{"formula": "Ba2PbSnO6", "sg": "Fm-3m", "xc": "DFT-r2SCAN", "net magnetic moment [μB/atom]": 0.00}
{"formula": "CsCoO2", "sg": "I-42d", "case": "element: Co", "xc": "r²SCAN+U+V (U and V by linear response)", "largest moment of an atom by r2SCAN+U+V [μB]": 2.82}
{"formula": "Fe4BeSi5", "sg": "C2/m", "xc": "DFT-r2SCAN", "volume [Å³/atom]": 10.1}
{"formula": "CsPd3Bi5", "sg": "P6mm", "xc": "DFT-r2SCAN", "volume [Å³/atom]": 31.5}
{"formula": "Zr2Hg3Cd3", "sg": "R-3m", "xc": "DFT-r2SCAN", "volume [Å³/atom]": 21.2}
{"formula": "Tl2Ag2SnTe4", "sg": "P2/c", "xc": "r²SCAN+rVV10", "bulk modulus [GPa]": 28}
{"formula": "Na4Ca4La2O9", "sg": "Cmmm", "xc": "DFT-r2SCAN", "net magnetic moment [μB/atom]": 0.00}
{"formula": "WMn2Co4Ga", "sg": "P4/mmm", "xc": "DFT-r2SCAN", "largest atomic moment [μB]": 3.43, "magnetisation [T]": 1.31, "size of the spin polarisation at Fermi level [%]": 85, "lead of parallel spins over the best other order [meV per magnetic atom]": 111}
{"formula": "Ta5RhB4", "sg": "P4/mnc", "xc": "DFT-PBE", "formation energy [eV/atom]": -0.65}
{"formula": "Nb5Pd4P4", "sg": "I4/m", "case": "(100) face", "xc": "DFT-r2SCAN", "work function [eV]": 4.34}
{"formula": "LaH(CN2)", "sg": "P2_1/m", "xc": "DFT-r2SCAN", "volume [Å³/atom]": 13.1}
{"formula": "face-centered cubic Pd", "case": "no spin", "xc": "DFT-PBE", "formation energy [eV/atom]": 0.00}
{"formula": "VMoO3F", "sg": "Amm2", "xc": "r²SCAN+U", "density [g/cm³]": 5.26, "energy above competing phases [meV/atom]": 17, "states at Fermi level [per eV per atom]": 0.15}
{"formula": "GdLuAu2Si2", "sg": "P-6m2", "xc": "DFT-r2SCAN", "shear modulus [GPa]": 62, "Young's modulus [GPa]": 155}
{"formula": "BaGe2S5", "sg": "Fd-3m", "xc": "DFT-r2SCAN", "net magnetic moment [μB/atom]": 0.00}
{"formula": "L12 TiCo3", "case": "double counting: fixed, kelvin: 600", "xc": "PBEsol+DMFT at 600 K with a fixed double counting", "magnetic ions' share of the states at the poorer edge of the gap by DMFT, taken as 0 if there is no gap or a wide band sets it [%]": 0.0}
{"formula": "SrMgSnTe4", "sg": "I222", "xc": "r²SCAN+rVV10", "density [g/cm³]": 5.01, "energy above competing phases [meV/atom]": 54, "cohesive energy [eV/atom]": 3.38}
{"formula": "La3GdO4Cl4", "sg": "Pmm2", "xc": "DFT-r2SCAN", "shear modulus [GPa]": 37, "Young's modulus [GPa]": 95}
{"formula": "MnAsO4·H2O", "sg": "C2/c", "xc": "r²SCAN+rVV10", "volume [Å³/atom]": 10.4, "observed": "volume 9.94 Å³/atom (4 K, diffraction)"}
{"formula": "CoNi3Pt4", "sg": "P4/mmm", "xc": "DFT-r2SCAN", "density [g/cm³]": 15.97, "energy above competing phases [meV/atom]": 3, "cohesive energy [eV/atom]": 5.31, "states at Fermi level [per eV per atom]": 0.93}
{"formula": "CuAuSeS3", "sg": "P2_1/m", "xc": "r²SCAN+rVV10", "formation energy [eV/atom]": -0.10}
{"formula": "chalcopyrite MgSiN2", "sg": "I-42d", "xc": "r²SCANh", "net magnetic moment [μB/atom]": 0.00}
{"formula": "double perovskite LiLa2IrO6", "xc": "DFT-r2SCAN", "spin polarisation of a current along its best direction [%]": 0.0, "largest altermagnetic splitting [eV]": 0.00, "mean altermagnetic splitting [eV]": 0.000, "lead of the best altermagnetic order over the best other [meV per magnetic atom]": -20.9}
{"formula": "(PCl3)(BrCl)", "sg": "P1", "xc": "HSE06+D3", "calculated band gap [eV]": 3.73}